Task: estimate the PBE result for Pt2Si3 (P63/mmc) (+0.8% biaxial strain in the (0001) plane).
Answer: lattice constant a 3.971 Å, lattice constant c 12.04 Å, density 9.579 g/cm³, mean distance to the nearest neighbour 2.488 Å, shortest distance from Pt to its first shell of neighbours 2.443 Å and longest distance from Pt to its first shell of neighbours 2.731 Å
In the lab, Pt2Si3 (P63/mmc) shows a = 3.841, c = 11.924 Å (film, X-ray diffraction).

Q: What does vdW-DF-cx give for AgNaNiF₄ (#107)?
A: The net moment is 0.29 μB per atom.